Simulation summary

Within GGA-PBE, V2CuGe4 (space group Cmcm) is found to have a formation enthalpy of -0.07 eV/atom. Na4H3F (space group Pm-3m) (+0.5% uniaxial strain along [110]) was studied in rev-vdW-DF2, where its energy difference ΔE with respect to the unstrained lattice equals 0.060 meV per atom and its tension-positive uniaxial stress equals 0.272 GPa. Within SevenNet-0 (machine-learned potential), MgTiO3 (space group R-3c) is found to have a lowest q = 0 optical phonon frequency ν_opt (minus sign if imaginary) of -238.9 cm^-1. Within GGA-PBEsol, KNaI2 (space group R-3m) (+3% biaxial strain in the (0001) plane, other dimensions held) (remark: without LO-TO splitting) is found to have a highest phonon wavenumber at q = 0 (without LO–TO splitting) of 139 cm^-1. PbSrHf2O6 (space group I-42m) was studied in GGA-PBE, where its formation enthalpy equals -2.91 eV/atom. Within SevenNet-0 (machine-learned potential), a free-standing 2D crystal of Ge2AsP (+3% biaxial strain in its plane) is found to have an energy difference ΔE with respect to the unstrained lattice of 8.569 meV per atom and a mean in-plane 2D stress (positive = tensile) of 1.311 N/m. Within DFT-LDA, a free-standing 2D crystal of SnPtS4 (+3% uniaxial strain along a shortest lattice vector, other dimensions held) (remark: doubtful) is found to have a hole eff. mass (directional harmonic avg.) of 0.493 m_0. Within revPBE, ScNbSn4 (space group F222) (+3% biaxial strain in the (010) plane) is found to have a D(E) averaged from about 0.2 eV below to about 0.2 eV above EF of 0.558 states/eV per atom, an energy difference ΔE with respect to the unstrained lattice of 25.94 meV per atom and a ⟨σ∥⟩ (tension positive) of 5.423 GPa. Within MACE-MPA-0 (machine-learned potential), Mg2TiGeO6 (space group R3) is found to have a volume of 10.4 A^3/atom. Within WC, In2Al4P3As3 (space group Cm) is found to have a calculated band gap of 1.46 eV. Within r²SCAN, TlAlPAs (space group R3m) (remark: doubtful: the gap is so narrow that the bands may be inverted) is found to have a hole eff. mass (directional harmonic avg.) of 0.066 m_0. As measured, NiSi (Pnma) has a volume of 12.15 Å³/atom (diffraction). Within GGA-PBE, NiSi (space group Pmmn) is found to have a volume of 11.7 A^3/atom. A free-standing 2D crystal of InGaSe2 (+0.8% uniaxial strain in its plane, at right angles to a shortest lattice vector) was studied in GGA-PBE (remark: doubtful), where its electron affinity (EA) equals 4.46 eV. Sn3Si7 (space group R3m) (+1.5% biaxial strain in the (0001) plane, other dimensions held) was studied in GGA-PBEsol, where its D(E) averaged from about 0.2 eV below to about 0.2 eV above EF equals 0.049 states/eV per atom, its energy difference ΔE with respect to the unstrained lattice equals 5.410 meV per atom and its ⟨σ∥⟩ (tension positive) equals 2.402 GPa. Within GGA-PBE, AlGaP2 (space group P-4m2) (-0.75% uniaxial strain along [110]) (remark: without LO-TO splitting) is found to have a highest phonon wavenumber at q = 0 (without LO–TO splitting) of 425 cm^-1. Measurements on AuTi3 (Pm-3m) find a volume of 17.83 Å³/atom (diffraction). Within WC, L12 AuTi3 is found to have a volume of 16.3 A^3/atom. TiMoCo4 (space group F-43m) (+1.5% uniaxial strain along [111], other dimensions held) was studied in EAM (force field), where its energy difference ΔE with respect to the unstrained lattice equals 2.474 meV per atom and its tension-positive uniaxial stress equals 3.920 GPa. Mg2Zn3O5 (space group Imm2) (-2.25% biaxial strain in the (001) plane) was studied in DFT-LDA, where its energy difference ΔE with respect to the unstrained lattice equals 3.366 meV per atom and its ⟨σ∥⟩ (tension positive) equals -2.171 GPa. Within vdW-DF, ScInAlGaO6 (space group R3) (-2.25% biaxial strain in the (0001) plane, other dimensions held) is found to have a calculated band gap of 3.62 eV. Within GGA-PBEsol, TaNb4N5 (space group C2/m) is found to have a formation enthalpy of -1.20 eV/atom. A free-standing 2D crystal of Zn3GeSe4 was studied in DFT-LDA, where its formation enthalpy equals 0.03 eV/atom. Within HSE06@PBE, KAg2I3 (space group Cmcm) is found to have a calculated smallest direct gap of 3.091 eV. ZrTaCoSi2 (space group I-4m2) was studied in PET-OMat-S (machine-learned potential), where its lowest q = 0 optical phonon frequency ν_opt (minus sign if imaginary) equals 95.59 cm^-1. When unstrained VCoSi (Pnma) is measured, the volume is 12.23 Å³/atom (293 K, diffraction). Within GGA-PBEsol, VCoSi (space group Amm2) (+3% biaxial strain in the (001) plane) is found to have a volume of 11.9 A^3/atom. SnGeSSe (space group P3m1) was studied in GGA-PBEsol (remark: doubtful), where its c-axis length equals 7.707 angstrom. Within TASK, InGa2P3 (space group R3) (at 1.5 GPa) is found to have an electron band mass of 0.18 m_0. Within GGA-PBE, Hg3SSeTe (space group P3m1) (+1.6% biaxial strain in the (0001) plane, other dimensions held) is found to have an average distance from each atom to its closest neighbor of 2.707 angstrom, a shortest Te–X distance (X in the first shell) of 2.849 angstrom and a longest Te–X distance (X = first-shell neighbor) of 2.882 angstrom. Within vdW-DF-C09, WMo2ReS8 (space group P-6m2) is found to have a D(E) averaged from about 0.4 eV below to about 0.4 eV above EF of 0.252 states/eV per atom. Experiment gives SrTiO3 (Pm-3m) a volume of 11.91 Å³/atom (diffraction). Within PBEsol+U, cubic SrTiO3 is found to have a volume of 11.9 A^3/atom. In3Al2P5 (space group R3m) was studied in GGA-PBE, where its C13 equals 36.01 GPa, its C33 equals 133.7 GPa, its C44 equals 31.84 GPa, its Hill-averaged Poisson ratio equals 0.272, its HV (empirical estimate) equals 5.481 GPa and its polycrystalline longitudinal elastic wave velocity vl equals 5.516 km/s. Within r²SCAN, Pb2ZrSnO6 (space group I4/m) is found to have an electron band mass of 0.32 m_0. Sr2Pt5Zn5 (space group Amm2) was studied in PET-OMAD-S (machine-learned potential), where its bulk elastic modulus equals 114 GPa.